orthorhombic PVO<sub>4</sub> (space group No. 63), -1.2% [100] uniaxial strain by PBEsol (remark: not the ground state) => largest on-site spin moment 1.505 μ_B [expt.: PVO4 (Cmcm): ordered moment = 0.8 μB (for V, at 2 K, by neutron diffraction, on a powder)]
In<sub>2</sub>GaAs<sub>3</sub> (space group No. 44), cell parameters taken from In<sub>2</sub>GaSb<sub>3</sub> by PBEsol => mean nearest-neighbor separation 2.699 angstrom, As-site bond length averaged over the 4 nearest neighbours 2.766 angstrom
ScGe<sub>2</sub>SbTe<sub>5</sub> (space group No. 156), (0001)-plane biaxial strain: -3%, cell clamped out of plane by rev-vdW-DF2 => elastic strain energy 18.49 meV/atom, mean in-plane stress σ<sub>∥</sub> (positive = tensile) -3.572 GPa
VW<sub>2</sub>NbS<sub>8</sub> (space group No. 25) by PBE+D3(BJ) (remark: doubtful) => largest on-site spin moment 0.796 μ_B
alpha-ZrSi (space group Pnma), +3% biaxial strain in the (001) plane by PET-OMat-S (machine-learned potential) => elastic strain energy 25.92 meV/atom, mean in-plane stress σ<sub>∥</sub> (positive = tensile) 7.450 GPa
Sc<sub>3</sub>AlN<sub>4</sub> (space group No. 47), +1.5% equibiaxial strain in (100) by PBEsol => volume per atom 10.8 Å³ per atom
Pb4SSeTe2 (space group Pm) by r2SCAN => a-axis length 7.559 angstrom, cell parameter along the b axis 4.363 angstrom, c 8.138 angstrom, ρ 7.394 g/cm³, mean nearest-neighbor separation 2.928 angstrom, conventional unit-cell parameter β 90.05 °
cubic perovskite strontium titanate, -1% [110] uniaxial strain by rigid-ion Morse (force field) => elastic strain energy 0.979 meV/atom, longitudinal stress in uniaxial tension (+) or compression (−) -2.616 GPa
8H-zinc sulfide, -2% equibiaxial strain in (0001) by LDA => directionally averaged hole effective mass (harmonic mean) 0.424 mₑ, elastic strain energy 8.093 meV/atom, mean in-plane stress σ<sub>∥</sub> (positive = tensile) -3.503 GPa [expt.: unstrained ZnS (phase not stated): hole mass = 0.58 m_e (300 K, zincblende and wurtzite not distinguished)]
ZnBi<sub>2</sub>O<sub>6</sub> (space group No. 136) by SevenNet-l3i5 (machine-learned potential) => volume per atom 13.5 Å³ per atom
HfZrSe10, sheet by r2SCAN+SOC => electron affinity (EA) 5.11 eV
PbSn<sub>2</sub>O<sub>3</sub> (space group No. 129), +1.5% [001] uniaxial strain by PBE0@PBE => theoretical minimum direct energy gap 2.679 eV
HgO (space group P3221), +1.5% uniaxial strain along [1-100], other dimensions held by PBE+D3(BJ) (remark: without LO-TO splitting) => top zone-centre optical mode 554 cm^-1
ZrHfSi<sub>4</sub> (space group No. 12) by SevenNet-0 (machine-learned potential) => compression modulus 146 GPa
La<sub>4</sub>P<sub>2</sub>S<sub>3</sub> (space group No. 187) by PBE => a-axis length 8.625 angstrom, c 4.076 angstrom, ρ 4.514 g/cm³, mean nearest-neighbor separation 2.873 angstrom
MoW<sub>3</sub> (space group No. 225), -1% equibiaxial strain in (001) by optB88-vdW (remark: doubtful: the k-mesh, or the interpolation on it, may be too coarse) => density of states within about 0.2 eV of the Fermi energy 0.508 states/eV per atom, Fermi velocity averaged over the Fermi surface 5.146 10⁵ m/s
W<sub>6</sub>ZnSiSe<sub>6</sub> (space group No. 174), under 6 GPa pressure by revPBE => density of states within about 0.4 eV of the Fermi energy 0.283 states/eV per atom
NbSeTe (space group No. 156), -2.4% equibiaxial strain in (0001) by PBE+D3(BJ) => volume per atom 22.2 Å³ per atom
β-TaNO (space group No. 14) by PBE => volume per atom 10.9 Å³ per atom [expt.: volume = 10.66 Å³/atom (diffraction)]
TiPtSi (space group No. 216) by PBE0 => theoretical energy band gap 2.44 eV
AgCu<sub>5</sub>I<sub>6</sub> (space group No. 6) by GFN1-xTB (tight binding) => conduction-band effective mass 0.19 mₑ
W2Ta3 (space group Fmmm), on the lattice of W2Mo3 by r2SCAN => lowest zone-center optical phonon frequency (negative if imaginary) 76.53 cm^-1
HfMoSe5 (space group I4mm), at 1 GPa by WC => density of states within about 0.2 eV of the Fermi energy 0.607 states/eV per atom
Pt<sub>2</sub>HgTe<sub>3</sub> (space group No. 164), -2% equibiaxial strain in (0001) by MACE-MPA-0 (machine-learned potential) => volume per atom 25.9 Å³ per atom